Calculated properties

At the rev-vdW-DF2 level, SnPtSe4 [C2/m, monoclinic] shows a calculated band gap of 0.28 eV.

At the PET-OMat-S (machine-learned potential) level, SrCaAu2Si2 [P-3m1] shows an elastic constant C44 of 26.72 GPa, a Poisson's ratio (Hill average) of 0.293, a longitudinal speed of sound in a polycrystal of 3.847 km/s, a transverse speed of sound in a polycrystal of 2.081 km/s and an elastic Debye temperature of 241.1 K.

At the r2SCAN meta-GGA level, FeNi3S4 [P-43m, cubic] (biaxial ε∥ = +3%, (001) plane) shows a magnetic moment of 0.04 μB/atom.

At the GGA-PBEsol level, Ca2ScO3F [P4/nmm, tetragonal] shows a lowest optical phonon at the zone centre (negative if imaginary) of -120.0 cm⁻¹.

According to r2SCAN+rVV10, FeBi2F8 [C2/m, monoclinic] (remark: doubtful) has a hole mass (harmonic mean over directions) of 6.991 m_e.

According to r2SCAN meta-GGA, Nb3HfO8 [Pmmm, orthorhombic] (ε_[100] = -1%, uniaxial) has a density of states within about 0.4 eV of the Fermi level of 0.397 states/eV per atom, an energy relative to the unstrained cell of 0.937 meV/atom and a uniaxial stress, positive in tension of -2.573 GPa.

At the r2SCAN+D3(BJ) level, Ti5S6Te4 [P3m1, trigonal] shows a volume of 22.4 Å³/atom.

At the GGA-PBEsol level, Mg2ZnAs2 [Ibam] (+3% uniaxial strain along [001]) shows an energy relative to the unstrained cell of 2.455 meV/atom and a uniaxial stress, positive in tension of 1.339 GPa.

According to rev-vdW-DF2, InGaS3 [Cmc21] (-0.5% uniaxial strain along [001]) has an electron effective mass of 0.19 m_e.

According to GGA-PBEsol, Fe2PtCo2Ni2 [C2/m, monoclinic] (in the unit cell of Fe2PtPd2Ni2) has a density of states within about 0.2 eV of the Fermi level of 1.119 states/eV per atom, a spin polarisation near the Fermi level of -70.77 % and a largest spin moment on one atom of 2.862 μB.

According to HSE06 hybrid DFT, RuAgCo2Al4 [I4/mmm, tetragonal] has an elastic constant C33 of 265.8 GPa, an elastic constant C44 of 112.7 GPa, a Poisson's ratio (Hill average) of 0.250, a longitudinal speed of sound in a polycrystal of 6.789 km/s, a transverse speed of sound in a polycrystal of 3.917 km/s and an elastic Debye temperature of 554.3 K.

According to SCAN0, Cs4RbKP2 [P-6m2, hexagonal] has a calculated smallest direct gap of 1.530 eV.

According to r2SCAN meta-GGA, HfZrPt2Pd4 [P4/mmm, tetragonal] (biaxial ε∥ = +1.6%, (110) plane) has a strain normal to the (110) plane of -1.666 %.

According to r2SCAN+rVV10, Ga2S2ClI [Pmm2, orthorhombic] (in the unit cell of Cr2S2ClI) has a calculated band gap of 1.12 eV.

According to HSE06 hybrid DFT, Ta3Ni4 [I4/mmm] (-0.8% biaxial strain in the (110) plane) has a calculated band gap of 0.00 eV.

According to r2SCAN+D4, Lu3Cu3SeS5 [P31m, trigonal] (shear strain of +1.5% between the [1-100] and [11-20] directions) has a hole mass (harmonic mean over directions) of 0.528 m_e, an energy relative to the unstrained cell of 0.658 meV/atom and a shear stress of 0.716 GPa.

According to DFT-LDA, FeRh4Zn2Sn [P4/mmm, tetragonal] has a lowest optical phonon at the zone centre (negative if imaginary) of 96.38 cm⁻¹.

According to r2SCAN50, C6Br6 [P21/c, monoclinic] (biaxial ε∥ = -1.5%, (100) plane) has a calculated smallest direct gap of 6.320 eV.

At the SevenNet-0 (machine-learned potential) level, Cu5Ag5Sn2 [Pmmm] (remark: without LO-TO splitting) shows a highest zone-center phonon of 179 cm-1.

At the mBEEF level, Ti4WCu3 [P4/mmm, tetragonal] shows a magnetic moment of 0.32 μB/atom.

At the rev-vdW-DF2 level, TiPt2S6 [R-3, rhombohedral] (P = 1.5 GPa) shows a hole mass (harmonic mean over directions) of 0.606 m_e.

At the DD-RSH-CAM level, Ca2Ta2O7 [Fd-3m, cubic] (ε_[110] = -1%, uniaxial) shows a calculated smallest direct gap of 4.549 eV.

At the GGA-PBEsol level, Hf2Fe2RhPdAl2 [P-4m2, tetragonal] shows a calculated band gap of 0.00 eV.

According to r2SCAN meta-GGA, MgAg2GeTe4 [P1, triclinic] has an energy relative to the I-42m order of -0.036 meV/atom.

According to HSE06+D3, In6TeSe2S3 [P3m1, trigonal] has a volume of 29.5 Å³/atom.

According to HSE06 hybrid DFT, Ba4Cu4TeSSe4 [P-1, triclinic] has a calculated band gap of 1.81 eV.

At the r2SCAN meta-GGA level, UGeS [P4/nmm, tetragonal] (remark: doubtful) shows a volume of 21.2 Å³/atom. As measured, it has a volume of 20.11 Å³/atom (diffraction).

At the GGA-PBEsol level, CoPd4Zn [P4/mmm, tetragonal] shows a Poisson's ratio (Hill average) of 0.342, a longitudinal speed of sound in a polycrystal of 5.049 km/s, a transverse speed of sound in a polycrystal of 2.475 km/s and an elastic Debye temperature of 346.2 K.

According to r2SCAN+D3(BJ), Cu4Sb4Se3STe4 [Pm, monoclinic] (biaxial ε∥ = -3%, (001) plane) has a longest distance from Te to its first shell of neighbours of 2.600 Å and a strain normal to the (001) plane of 2.498 %.

At the r2SCAN+rVV10 level, C12H12Br4CuN2 [P-1, triclinic] (biaxial ε∥ = +1.6%, (100) plane) shows a volume of 12.1 Å³/atom. As measured, unstrained C12H12Br4CuN2 (P-1) has a volume of 12.62 Å³/atom (120 K, diffraction).

At the HSE06 hybrid DFT level, CsNa2TaSe3O [Cm, monoclinic] shows a volume of 29.9 Å³/atom.

At the SG4 level, Rb2N2F [C2/m, monoclinic] shows a calculated band gap of 0.00 eV.